First-principles data

HSE06 hybrid DFT predicts that monoclinic B₄N₂PSb (No. 8) (remark: doubtful: it includes the strain energy of another functional's geometry) has a formation energy of 0.0 eV per atom.

r2SCAN+D3(BJ) gives trigonal In₄Bi (No. 164) (remark: doubtful: it includes the strain energy of another functional's geometry) a formation energy of 0.0 eV per atom.

r2SCAN+SOC predicts that trigonal Au₅Ag₄Bi (No. 156) (remark: doubtful: it includes the strain energy of another functional's geometry) has a formation energy of 0.1 eV per atom.

HSE06 hybrid DFT gives orthorhombic GaAs (gallium arsenide) (No. 63) (remark: doubtful: it includes the strain energy of another functional's geometry) a formation energy of -0.1 eV per atom. In the lab, GaAs (F-43m) shows a formation enthalpy of -71 kJ/mol (298 K, thermochemical tables).

HSE06 hybrid DFT gives tetragonal CrMnAl₂ (No. 123) (remark: doubtful) a formation energy of -0.1 eV per atom.

HSE06+D3(BJ) gives ZnSe (Fm-3m) (remark: doubtful: it includes the strain energy of another functional's geometry) a formation energy of -0.6 eV per atom. In experiments on ZnSe (F-43m), the formation enthalpy is -163 kJ/mol (298 K).

MACE-MPA-0+D3(BJ) (machine-learned potential) predicts that monoclinic SnPtSSe₃ (No. 6) has a formation energy of -0.4 eV per atom.

r2SCAN+rVV10 gives monoclinic NbSnS₃Se (No. 6) a formation energy of -0.8 eV per atom.

RPA@r2SCAN predicts that trigonal Ni₃Sn₄ (No. 164) has a formation energy of -0.1 eV per atom. In the lab, Ni3Sn4 (C2/m) shows a formation enthalpy of -168 kJ/mol.

DFT (PBEsol) predicts that orthorhombic MgIr₂Al₂ (No. 59) has a formation energy of -0.6 eV per atom.

HSE06 hybrid DFT gives Hf4ZrSTe9 (Cm) (remark: doubtful: it includes the strain energy of another functional's geometry) a formation energy of -1.1 eV per atom.

DFT (PBEsol) predicts that TiPt6Ge6 (P6/mmm) has a formation energy of -0.2 eV per atom.

MACE-MPA-0 (machine-learned potential) predicts that NbZnCd2In3 (C2/m) has a formation energy of 0.0 eV per atom.

DFT (PBEsol) gives hexagonal CaLiAs (No. 187) a formation energy of -0.9 eV per atom.

optB88-vdW predicts that monoclinic FeAuSb₄ (No. 10) (remark: doubtful: it includes the strain energy of another functional's geometry) has a formation energy of 0.1 eV per atom.

rev-vdW-DF2 gives triclinic CrGe₂F₆ (No. 2) a formation energy of -2.2 eV per atom.